First-principles data

Crystal  Symmetry  Case  Theory  Remark  Result  measured
B2 ScAl  Pm-3m  +1.2% biaxial strain in the (001) plane  PET-OMAD-S (machine-learned potential)  -  total energy per atom referenced to zero strain 1.096 meV per atom; average in-plane normal stress (+ tensile, − compressive) 0.833 GPa  -
CaSnO2  P4mm  -  rev-vdW-DF2  -  density 4.521 g cm⁻³; avg. NN distance r_NN 2.216 angstrom; cell length a 3.971 angstrom; c lattice constant 4.443 angstrom; mean bond length between the Ca site and its 4 nearest neighbours 2.263 angstrom  -
Sc6Lu2CN  Fm-3m  -  DFT (r2SCAN)  -  density of electronic states g(E) within roughly 0.2 eV on either side of the Fermi level 1.671 states/eV per atom  -
Ta3CN2  Amm2  -1% biaxial strain in the (001) plane  DFT (PBE)  -  cell length a 2.906 angstrom; unit-cell parameter b 9.140 angstrom; c lattice constant 5.260 angstrom; density 13.86 g cm⁻³; avg. NN distance r_NN 2.096 angstrom; min. Ta–1NN distance 2.044 angstrom  -
Sn2ZrNbO6  R3m  -  DFT (PBEsol)  -  density of electronic states g(E) within roughly 0.2 eV on either side of the Fermi level 0.430 states/eV per atom; VRH shear modulus G 39.22 GPa; E_VRH 107.3 GPa; second-order elastic constant C11 208.8 GPa; second-order elastic constant C12 119.6 GPa; second-order elastic constant C13 107.3 GPa  -
WNb2  P-3m1  -  PET-OMAD-S (machine-learned potential)  -  softest optical mode frequency at q = 0 (negative if unstable) 127.5 1/cm  -
CoPt2Si6  I4/mmm  +2.25% shear, axes [100] and [001]  DFT (PBEsol)  -  density of electronic states g(E) within roughly 0.2 eV on either side of the Fermi level 0.170 states/eV per atom; total energy per atom referenced to zero strain 1.305 meV per atom; shear stress σ_s 1.264 GPa  -
InGaAs2  P3m1  under biaxial strain of +0.8% in the (0001) plane  MACE-MPA-0 (machine-learned potential)  -  softest optical mode frequency at q = 0 (negative if unstable) 39.28 1/cm  -
Al2AsBi  P-4m2  -  DFT (PBE)  -  second-order elastic constant C44 33.42 GPa; ν_VRH 0.263; longitudinal sound speed in the polycrystalline material 4.067 km/s; S-wave velocity of the polycrystalline material 2.308 km/s; Debye temperature derived from elastic moduli 251.6 K  -
TiMoAl4  Amm2  -  PW91  -  volume per atom 15.8 Å³ per atom  -
SnO  F-43m  -  DFT (PBE)  -  volume per atom 20.4 Å³ per atom  SnO (P4/nmm): volume 17.46 Å³/atom (diffraction)
8H-ZnS  P63mc  +1.5% uniaxial strain along [0001]  Stillinger-Weber (force field)  -  volume per atom 19.8 Å³ per atom  unstrained ZnS (8-layer polytype, P63mc): volume 19.71 Å³/atom (diffraction)
Tl6SeO6  R-3  using the Tl6TeO6 cell parameters  HSE06@PBE  -  computed energy band gap 2.11 eV  -
Ru  Im-3m  -  DFT (LDA)  -  density of electronic states g(E) within roughly 0.2 eV on either side of the Fermi level 1.856 states/eV per atom; mean Fermi velocity ⟨v_F⟩ 3.872 10⁵ m/s; E − E_fcc 564.9 meV per atom  -
RbO3Cl  R3m  using the RbO3Br cell parameters  DFT (PBE)  -  static relative permittivity 7.3  -
ZnPbS2  R-3m  -  WC  -  softest optical mode frequency at q = 0 (negative if unstable) 78.14 1/cm  -
MnFe4Pt5  P2/m  -  DFT (PBEsol)  not the ground state  density 15.34 g cm⁻³; avg. NN distance r_NN 2.644 angstrom; cell length a 6.549 angstrom; unit-cell parameter b 2.712 angstrom; c lattice constant 7.890 angstrom; conventional unit-cell parameter β 104.5 deg  -
MgZnPI  -  ultrathin sheet, ε_yy = +3%, other strain components zero, y in-plane and ⊥ shortest lattice vector  HSE06@PBE  doubtful  ionization potential 3.72 eV  -
face-centered cubic Pt  -  -  DFT (LDA)  -  volume per atom 14.7 Å³ per atom  volume 15.08 Å³/atom (diffraction)
ZrTa3WC5  Cm  under biaxial strain of +1.5% in the (010) plane  MACE-MPA-0 (machine-learned potential)  -  volume per atom 11.6 Å³ per atom  -
NbRh3  Pm-3m  -  DFT (PBE)  -  volume per atom 14.7 Å³ per atom  volume 14.43 Å³/atom (diffraction)
Bi2S2ICl  Pmn21  -  GW (G₀W₀@PBE)  -  computed energy band gap 2.60 eV  -
AgZrS2  R3m  -  DFT (PBE)  -  density 5.563 g cm⁻³; avg. NN distance r_NN 2.643 angstrom; cell length a 3.628 angstrom; c lattice constant 20.67 angstrom; mean bond length between the Ag site and its 6 nearest neighbours 2.821 angstrom  -
wurtz-stannite Li2CdSnS4  -  under biaxial strain of +3% in the (010) plane, other dimensions fixed  DFT (PBE)  -  harmonic mean of the directional hole effective masses 0.782 m0; total energy per atom referenced to zero strain 10.63 meV per atom; average in-plane normal stress (+ tensile, − compressive) 2.428 GPa  -